DFT results

fergusonite YTaO₄ in C2/c; DFT-r2SCAN; formation enthalpy: -3.60 eV atom⁻¹ [experiment: formation enthalpy -2067 kJ/mol (powder, 298 K, oxide melt solution calorimetry)]
monoclinic La₂ScInO₆ in C2/m; DFT-HSE06; formation enthalpy: -3.12 eV atom⁻¹
monoclinic Au₈Zn₂Al in C2/m; DFT-r2SCAN; formation enthalpy: -0.18 eV atom⁻¹
hexagonal Hf₆GaAl in P6̄m2; DFT-r2SCAN; formation enthalpy: -0.24 eV atom⁻¹